Task: estimate the HSE06 result for SrSnO3 (Imma).
Answer: theoretical maximum gap around the Fermi energy 3.471 eV and theoretical HOMO-LUMO energy gap ΔE_HL 3.471 eV
In experiments on SrSnO3 (Pnma), the band gap is 4.1 eV.

Task: estimate the r²SCAN result for Li2MgZrSe2S2 (P2/m).
Answer: hole conductivity effective mass (directional harmonic mean) 0.555 m0, modulus of rigidity (Hill average) 33.60 GPa, modulus of elasticity (Hill average) 82.82 GPa, enthalpy of mixing ΔH_mix from the P2/m end members Li2MgZrSe4 and Li2MgZrS4 20.02 meV/atom, Voigt-Reuss-Hill Poisson ratio ν_VRH 0.232 and polycrystalline longitudinal sound velocity 5.064 km/s

Q: What does r2SCAN+rVV10 give for TiMo2TaSe8 (Pmm2)?
A: The lattice constant a is 3.375 angstrom, the length of lattice vector b is 12.91 angstrom and the cell length c is 5.890 angstrom.

Q: What does r²SCAN give for Sc2ZrGaN (P4/mmm)?
A: The electronic DOS in a window of about ±0.4 eV centered on the Fermi energy is 0.490 states/eV per atom.

Q: What does HSE06+D3 give for a sheet of La2GeI2 (R-3m) (2 layers)?
A: The theoretical band gap is 0.76 eV.

Q: What does PBEsol give for Ba3WO6 (R-3)?
A: The elastic stiffness c44 is 17.84 GPa, the highest phonon frequency at q = 0 for the cell used in the calculation is 754.1 cm⁻¹, the Voigt-Reuss-Hill Poisson ratio ν_VRH is 0.381, the polycrystalline longitudinal sound velocity is 4.342 km/s, the isotropic aggregate V_S is 1.903 km/s and the θ_D from elastic constants is 243.7 K.

Q: What does MACE-MPA-0 (machine-learned potential) give for GaAl2P2Sb (Cm)?
A: The incompressibility is 75 GPa.

Task: estimate the PBEsol result for the point defect I(Te) (next to 3 Ge and 3 Te) in GeSb2Te4 (R-3m) (25% I-doped, at a (0001) biaxial strain of +1.5% (ordered structure's axes)).
Answer: lattice constant a 4.309 angstrom, cell length c 39.51 angstrom, average distance from the dopant site to its 6 nearest neighbors 3.344 angstrom and change in average atomic volume 3.700 %

Task: estimate the HISS+SOC result for the (100) surface of SrMgPd2Ga (I-4m2) (4.2 Å film).
Answer: theoretical band gap 0.00 eV

Task: estimate the EAM (force field) result for the (0001) surface of Ta2W (P-3m1) (t_film = 8.5 Å).
Answer: surface energy σ 2.90 J m-2

Q: What does SCAN give for the point defect Sb(S) in KHS (Cmcm) (substitution level 1/8)?
A: The net spin magnetization integrated over the cell is 1 μ_B and the maximum atom-resolved spin moment is 0.316 μ_B.

Task: estimate the PBEsol result for Nb2CoPtGe2 (Pmc2_1).
Answer: electronic DOS in a window of about ±0.4 eV centered on the Fermi energy 0.609 states/eV per atom and enthalpy of mixing ΔH_mix from the Pnma end members NbCoGe and NbPtGe -4.713 meV/atom

Task: estimate the PBEsol result for MgNb2S4 (Pnnm).
Answer: isotropic aggregate V_S 3.605 km/s and θ_D from elastic constants 456.9 K

Task: estimate the PET-OMat-S (machine-learned potential) result for the neutral point defect La(i) in La2NiAg (P2_1/m) (relative to the pure elements, supercell of 32 atoms).
Answer: energy of formation 1.55 eV

Q: What does PBEsol give for the point defect Si(Sb) in Y4Sb3 (I-43d) (substitution level 1/12)?
A: The electronic DOS in a window of about ±0.4 eV centered on the Fermi energy is 0.853 states/eV per atom.

Task: estimate the vdW-DF-cx result for AuCu4 (C2/m).
Answer: electronic DOS in a window of about ±0.4 eV centered on the Fermi energy 0.277 states/eV per atom

Q: What does rev-vdW-DF2 give for MnPtSe4 (P2/m)?
A: The cell volume per atom is 20.5 A^3/atom.

Task: estimate the r²SCAN result for the point defect Cl(N) in rock-salt InN (Fm-3m) (substitution level 1/16).
Answer: theoretical HOMO-LUMO energy gap ΔE_HL 0.000 eV

Q: What does PBEsol give for the point defect Ga(Ge) in Cu2FeGeSe4 (Fmm2) (substitution level 1/4)?
A: The lattice constant a is 7.793 angstrom, the length of lattice vector b is 7.823 angstrom, the cell length c is 10.99 angstrom, the average distance from the dopant site to its 4 nearest neighbors is 2.434 angstrom and the change in average atomic volume is -0.106 %.

Q: What does r²SCAN give for the (010) surface of Au3In2Sb (Cmcm) (t_film = 11.1 Å)?
A: The theoretical band gap is 0.00 eV.

Task: estimate the r2SCAN+D3(BJ)+SOC result for the (001) surface of VPd (P4/nmm) (t_film = 5.9 Å).
Answer: surface energy σ 2.21 J m-2

Task: estimate the r²SCAN result for the (11-20) surface of Ru5Rh (P-6m2) (8.1 Å film).
Answer: electronic DOS in a window of about ±0.2 eV centered on the Fermi energy 1.395 states/eV per atom

Task: estimate the HSE03 result for Sc2NbB6 (P6/mmm).
Answer: theoretical band gap 0.00 eV

Q: What does r²SCAN give for the neutral point defect Vac(N) in HfTi3N (Pmn2_1) (relative to the pure elements, supercell of 30 atoms)?
A: The energy of formation is 4.50 eV.

Q: What does r²SCAN give for Hg3Zn3Se3STe2 (Cm)?
A: The electron effective mass is 0.04 m0.

Task: estimate the r2SCAN+SOC result for the (10-10) surface of Y3AuAl3Ge2 (P-62m) (6.0 Å film).
Answer: electronic DOS in a window of about ±0.2 eV centered on the Fermi energy 0.213 states/eV per atom

Task: estimate the SCAN+rVV10 result for delafossite PdCoO2.
Answer: electronic DOS in a window of about ±0.4 eV centered on the Fermi energy 0.161 states/eV per atom

Q: What does rev-vdW-DF2 give for a sheet of stibnite Sb2S3 (Pnma) (2 layers)?
A: The hole conductivity effective mass (directional harmonic mean) is 0.799 m0.

Task: estimate the HSE06 result for a neutral Sc vacancy in Sc3InS (Pm-3m) (40-atom cell).
Answer: electronic DOS in a window of about ±0.4 eV centered on the Fermi energy 0.444 states/eV per atom

Task: estimate the HSE06 result for La2CoMnO6 (P21/c).
Answer: maximum atom-resolved spin moment 2.842 μ_B

Task: estimate the HSE06 result for the (100) surface of ZrIn3 (I4/mmm) (t_film = 4.2 Å) (remark: doubtful: it includes the strain energy of another functional's geometry).
Answer: surface energy σ 1.19 J m-2

Task: estimate the PBEsol result for the point defect K(Sr) (12-fold site) in Sr2Ta2O7 (Cmcm) (substitution level 1/8).
Answer: substitutional energy 4.56 eV